Calculated properties

BeCN<sub>2</sub> (I-4m2); GGA-PBEsol; volume per atom 9.4 Å³ per atom
ZrTa<sub>2</sub>NbB<sub>4</sub> (Pmm2); HISS+SOC; DOS within ~0.2 eV of E<sub>F</sub> 0.182 states/eV per atom
LaHBrI (R3m), at 1 GPa; rVV10; volume per atom 27.0 Å³ per atom
ZrAu<sub>4</sub> (I4/m), in the TiAu<sub>4</sub> lattice; HISS; theoretical band-gap energy 0.00 eV
LaAuZn<sub>2</sub>Ga (I-4m2); SevenNet-l3i5 (machine-learned potential); E<sub>f</sub> -0.54 eV per atom
ordered Mg<sub>0.75</sub>Zn<sub>0.25</sub>O (P-6m2), at a pressure of 6 GPa; HSE; theoretical smallest valence-to-conduction band gap at the same k-point 4.705 eV
CuAl<sub>5</sub> (P-62m); HISS; volume per atom 15.5 Å³ per atom
Al5N2As3 (R3m); r²SCAN (remark: without LO-TO splitting); top zone-centre optical mode 699 cm⁻¹
Pb<sub>3</sub>MgSe<sub>2</sub>Te<sub>2</sub> (R3m); rev-vdW-DF2; theoretical smallest valence-to-conduction band gap at the same k-point 0.474 eV
ZrNbV<sub>2</sub>Ge<sub>2</sub> (P4mm); TM (remark: doubtful: the cell isn't fully relaxed); volume per atom 15.9 Å³ per atom
Rb<sub>3</sub>YBr<sub>6</sub> (R-3); DFT-LDA; lowest q = 0 optical phonon frequency ν<sub>opt</sub> (minus sign if imaginary) 37.97 cm⁻¹
Y<sub>3</sub>ScAu<sub>4</sub> (P4/mmm); PET-OMat-S (machine-learned potential); compression modulus 86 GPa
ordered Ba<sub>0.5</sub>Ca<sub>0.5</sub>Y<sub>2</sub>O<sub>4</sub> (F-43m); GGA-PBEsol; isotropic aggregate V<sub>P</sub> 5.921 km/s; v<sub>t</sub> (polycrystal) 2.869 km/s; Debye characteristic temperature from elastic data 377.8 K
L12 Ni<sub>3</sub>Co (Pm-3m), +2.4% equibiaxial strain in (001); MEAM (force field); lowest q = 0 optical phonon frequency ν<sub>opt</sub> (minus sign if imaginary) 196.1 cm⁻¹
BeZnSi2Bi4 (I-4); N12; VRH shear modulus G 25.51 GPa; E<sub>Hill</sub> 64.09 GPa; C11 66.63 GPa; C12 31.56 GPa; C13 32.07 GPa; C33 69.48 GPa
KCaCO<sub>3</sub>F (P-6m2); r2SCANh; theoretical smallest valence-to-conduction band gap at the same k-point 5.792 eV
ε-FeSi (P213); GGA-PBEsol; Debye characteristic temperature from elastic data 717.6 K; vs lab value: Debye temperature 690 K (from elastic constants, ultrasonic elastic constants)
Ba<sub>2</sub>ZnH<sub>6</sub> (P-3m1), under biaxial strain of +2.4% in the (0001) plane, other dimensions fixed; r2SCAN+D4 (remark: without LO-TO splitting); top zone-centre optical mode 1198 cm⁻¹
LaInAl<sub>3</sub> (I4mm); GGA-PBEsol; DOS within ~0.2 eV of E<sub>F</sub> 0.513 states/eV per atom; intraband plasma frequency ω<sub>p</sub> (isotropic average) 4.956 eV; intraband plasma frequency ω<sub>p</sub> (E ∥ ab) 4.763 eV; ω<sub>p</sub> ∥ c 5.321 eV; direction-averaged ρλ 13.41 10⁻¹⁶ Ω m²; product of resistivity and electron mean free path in the ab plane 14.85 10⁻¹⁶ Ω m²
VB<sub>2</sub> (R-3m), under uniaxial strain of +0.8% in the [0001] direction; HSE; theoretical band-gap energy 0.00 eV; vs lab value: unstrained VB2 (phase not stated): band gap 0 eV (metallic, no gap)
TiZn (P4/mmm); GGA-PBEsol; phonon-induced electrical resistivity parallel to the basal plane at room temperature 16.23 μΩ-cm; c-axis ρ<sub>e</sub>-ph at room temperature 28.01 μΩ-cm; EPC constant λ 0.403; electron MFP at room temperature 4.724 nm
Ta<sub>2</sub>InC (R3m); GGA-PBEsol; E<sub>f</sub> -0.46 eV per atom
PbSiO<sub>4</sub> (C222<sub>1</sub>); GGA-PBEsol; Debye characteristic temperature from elastic data 188.0 K
ordered NaBeAs<sub>0.25</sub>P<sub>0.75</sub> (I4mm); GGA-PBEsol; theoretical band-gap energy 1.42 eV
ordered Sn<sub>0.5</sub>Ge<sub>0.25</sub>Si<sub>0.25</sub> (P-4m2), -0.5% equibiaxial strain in (001); GGA-PBEsol; strain-induced change in total energy 0.466 meV atom⁻¹; direction-averaged in-plane stress σ<sub>ip</sub> (positive for tension) -0.464 GPa
AuCd-type MoIr, under uniaxial strain of -2% in the [001] direction; GGA-PBEsol (remark: doubtful); strain-induced change in total energy 9.979 meV atom⁻¹
Pt<sub>2</sub>CuSi (P4/mmm); vdW-DF3-opt1; volume per atom 13.7 Å³ per atom
CaCsSCl (R3m), in the CaTlSCl lattice; optPBE-vdW (remark: without LO-TO splitting); top zone-centre optical mode 276 cm⁻¹
CsAgPtF<sub>6</sub> (P312); rev-vdW-DF2; volume per atom 21.5 Å³ per atom
Mg2ZnCdSe4 (I-4); r2SCAN+D3(BJ) (remark: doubtful: it includes the strain energy of another functional's geometry); E<sub>f</sub> -1.11 eV per atom
Ti<sub>6</sub>InGe (P-6m2); r²SCAN; E<sub>f</sub> -0.30 eV per atom
Mo<sub>3</sub>S<sub>2</sub>Se<sub>4</sub> (P-3m1); r2SCAN+rVV10; DOS within ~0.2 eV of E<sub>F</sub> 0.377 states/eV per atom